First-principles data

Q: What does GGA-PBEsol give for Ba₂IrNiO₆ [Fm3̄m]?
A: The net spin moment is 0.5 μ_B/atom.

Q: What does HSE give for NiPt [R3̄m]?
A: The net spin moment is 0.6 μ_B/atom.
Experiment gives NiPt (disordered, Fm-3m) a saturation moment per atom of 0.25 μB (disordered, vibrating sample magnetometer).

Task: estimate the r²SCAN result for CuF₆Ge [P1̄] (-0.5% equibiaxial strain in (001)).
Answer: net spin moment 0.1 μ_B/atom

Task: estimate the LDA+U result for CsErS₂ [R3̄m] (-2.4% equibiaxial strain in (0001)).
Answer: net spin moment 0.8 μ_B/atom

Q: What does vdW-DF-C09 give for Ca5VO6 [C2/m] (+2% uniaxial strain along [010], other dimensions held) (remark: not the ground state)?
A: The net spin moment is 0.2 μ_B/atom.

Task: estimate the GGA-PBEsol result for MnSn₂Te₄ [C2/m].
Answer: net spin moment 0.5 μ_B/atom

Task: estimate the HSEsol result for Co₂MgNb [P4/mmm].
Answer: net spin moment 0.5 μ_B/atom

Q: What does r²SCAN give for CoNiPt₂ [P1̄]?
A: The net spin moment is 0.8 μ_B/atom.

Q: What does DFT-LDA give for Mo3Rh2Co [P-6m2]?
A: The net spin moment is 0.0 μ_B/atom.

Q: What does r²SCAN give for stannite CoCu₂S₄Si (remark: not the ground state)?
A: The net spin moment is 0.4 μ_B/atom.

Task: estimate the HSE result for Ni₂Pt₇ [P3̄1m] (+0.8% equibiaxial strain in (112̄0)).
Answer: net spin moment 0.5 μ_B/atom

Task: estimate the MVS result for AlCo₂Ti [P4/mmm].
Answer: net spin moment 0.3 μ_B/atom
Measurements on AlCo2Ti (Fm-3m) find a saturation moment per atom of 0.1875 μB (5 K, SQUID magnetometry).

Task: estimate the r²SCAN result for tetragonal GaMn₃ (uniaxially strained by +2% along [001], zero transverse strain).
Answer: net spin moment 0.5 μ_B/atom
Experiment gives unstrained GaMn3 (tetragonal D0_22, I4/mmm) a saturation moment per atom of 0.25 μB (approximate value).

Task: estimate the GGA-PBEsol result for Fe₂O₅Sr₃ [Immm] (pressurized to 2 GPa).
Answer: net spin moment 0.5 μ_B/atom

Q: What does DFT-LDA give for CrGe4 [Im-3m]?
A: The net spin moment is 0.3 μ_B/atom.

Task: estimate the SCAN result for Au₂CoInPd [P3m1] (remark: not the ground state).
Answer: net spin moment 0.4 μ_B/atom

Q: What does GGA-PBEsol give for AgCu₂Ru [F4̄3m]?
A: The net spin moment is 0.3 μ_B/atom.

Task: estimate the GGA-PBEsol result for F₆NiPd [R3̄] (shear strain of +0.75% between the [0001] and [112̄0] directions).
Answer: net spin moment 0.2 μ_B/atom
As measured, unstrained F6NiPd (LiSbF6 type, R-3) has a saturation moment per atom of 0.177 μB (4.2 K, magnetization vs 1/H).

Task: estimate the r²SCAN result for S₈TaV₂W [Pmm2] (+2.4% equibiaxial strain in (010)).
Answer: net spin moment 0.2 μ_B/atom

Q: What does BLYP give for B2 MnNi (uniaxially strained by +4.5% along [001], zero transverse strain)?
A: The net spin moment is 2.2 μ_B/atom.

Q: What does r²SCAN give for AlCo₇ [Fm3̄m] (uniaxially strained by +1.5% along [001], zero transverse strain)?
A: The net spin moment is 1.5 μ_B/atom.

Task: estimate the GGA-PBEsol result for CoNiSnZn [F4̄3m].
Answer: net spin moment 0.1 μ_B/atom

Task: estimate the r2SCAN+rVV10 result for MnCo2Ga3 [P4/mmm] (-3.6% biaxial strain in the (110) plane).
Answer: net spin moment 0.4 μ_B/atom

Q: What does r2SCAN+SOC give for FeCo2Ga [Fm-3m] (+2.4% biaxial strain in the (001) plane)?
A: The net spin moment is 1.3 μ_B/atom.
As measured, unstrained FeCo2Ga (Fm-3m) has a saturation moment per atom of 1.29 μB (at 4.2 or 5 K).